We ran rSCAN on PbZrBa2O6 (P4/mmm) (+2.4% (001) biaxial strain) and found that its computed min. direct gap is 1.211 eV.
We ran HSE06@PBE on pyrochlore Sn2Bi2O7 (Fd-3m) (P = 1.5 GPa) and found that its computed min. direct gap is 4.140 eV.
Experimentally, unstrained AlP (F-43m) has a smallest direct gap of 3.6 eV (298 K, at zone centre). We ran GW (G₀W₀@PBE) on zinc blende AlP (biaxially strained by +2.4% in the (110) plane, cell otherwise fixed) and found that its computed min. direct gap is 3.441 eV.
When melilite-type MgBa2Ge2O7 is calculated with AM05, the computed min. direct gap is 3.927 eV.
Experimentally, unstrained TiZrO4 (alloy, Pbcn) has a band gap of 3.65 eV (diffuse reflectance at room temperature). When TiZrO4 (Cmmm) (biaxially strained by +1% in the (001) plane, cell otherwise fixed) is calculated with LDA, the computed min. direct gap is 2.123 eV.
When Mo2HfWS8 (P-6m2) is calculated with GFN1-xTB (tight binding) (remark: doubtful: it relaxed to a cell whose proportions differ from the given one's by over 8%), the computed min. direct gap is 0.686 eV.
When a freestanding sheet of Ge2NCl (+2% equibiaxial in-plane strain) is calculated with HSE06@PBE, the computed min. direct gap is 1.855 eV.
When HfZrSr2O6 (P4/mmm) is calculated with HSE06, the computed min. direct gap is 5.080 eV.